First-principles data

Measurements on SbSeI (Pnma) find a volume of 31.15 Å³/atom (diffraction). According to MACE-MPA-0+D3(BJ) (machine-learned potential), SbSeI (space group P63mc) has a volume of 32.3 Å³ per atom.
According to PBEsol, Ba3ZrTiRuO9 (space group Amm2) has a volume of 13.2 Å³ per atom.
At the rev-vdW-DF2 level, TiSn3Se8 (titanium tin selenide) (space group P-3m1) shows a volume of 25.2 Å³ per atom.
At the PET-OMat-S (machine-learned potential) level, ZrAgGe (zirconium silver germanide) (space group I4/mmm) shows a volume of 18.8 Å³ per atom.
At the r2SCAN level, WCrSi3C5 (space group P3m1) shows a volume of 11.1 Å³ per atom.
At the PET-OMAD-S (machine-learned potential) level, YScTl2S4 (yttrium scandium thallium sulfide) (space group P2/m) shows a volume of 23.6 Å³ per atom.
Measurements on WSe2 (P63/mmc) at ambient pressure find a volume of 20.15 Å³/atom (diffraction). According to rev-vdW-DF2, WSe2 (tungsten selenide) (space group P-6m2) (pressurized to 2 GPa) has a volume of 20.4 Å³ per atom.
Experimentally, unstrained SrTa2O6 (Pnma) has a volume of 13.12 Å³/atom (diffraction). According to r2SCAN, SrTa2O6 (strontium tantalum oxide) (space group P-31m) (+1.2% biaxial strain parallel to (10-10)) has a volume of 14.7 Å³ per atom.
At the GFN1-xTB (tight binding) level, Ge3Si6C5 (space group R3m) (pressurized to 3 GPa) (remark: doubtful: it relaxed to a cell whose proportions differ from the given one's by over 8%) shows a volume of 13.8 Å³ per atom.
In experiments on C9H5N (P-1), the volume is 11.28 Å³/atom (120 K, diffraction). According to r2SCAN+rVV10, C9H5N (space group P-1) has a volume of 10.7 Å³ per atom.
Measurements on PbHfO3 (Pbam) find a volume of 14.12 Å³/atom (diffraction). According to r2SCAN50, cubic PbHfO3 (space group Pm-3m) has a volume of 13.6 Å³ per atom.
According to LDA, Ga2NAs (space group R3m) (+0.8% biaxial strain in the (0001) plane) has a volume of 16.6 Å³ per atom.
According to PET-MAD-S 1.6 (machine-learned potential), In2Al3P5 (indium aluminum phosphide) (space group R3m) (-1% biaxial strain parallel to (0001)) has a volume of 22.2 Å³ per atom.
According to PBEsol, WCo4Rh4 (space group Cm) has a volume of 12.4 Å³ per atom.
According to MS-B86bl, LaIrSbO6 (space group P312) has a volume of 14.2 Å³ per atom.
According to PET-OMat-S (machine-learned potential), the Nb-Mo-Ni compound Nb2MoNi (space group Fm-3m) has a volume of 15.9 Å³ per atom.
In the lab, C2H18CdN2O12S2 (P-1) at ambient pressure shows a volume of 9.09 Å³/atom (293 K, diffraction). At the r2SCAN+D3(BJ) level, C2H18CdN2O12S2 (space group P-1) (at 1 GPa) shows a volume of 8.4 Å³ per atom.
At the SevenNet-0 (machine-learned potential) level, PbBF5 (space group Pmn21) shows a volume of 13.2 Å³ per atom.
At the PBEsol level, AlBiS2 (space group P2/c) shows a volume of 21.6 Å³ per atom.
According to N12, LaAu6Si2 (lanthanum gold silicide) (space group P4/mmm) has a volume of 18.2 Å³ per atom.
According to HISS, Pd2CuGa (space group P4/mmm) (+0.8% biaxial strain in the (001) plane) has a volume of 13.9 Å³ per atom.
At the r2SCAN+rVV10 level, HfCrN (space group P4/nmm) shows a volume of 11.7 Å³ per atom.
At the PET-MAD-S 1.6 (machine-learned potential) level, Pb5SnSe4Te2 (space group Pm) shows a volume of 31.3 Å³ per atom.
According to PBEsol, the Sr-Ni-Cu-Au compound SrNiCuAu (space group Pm) has a volume of 20.4 Å³ per atom.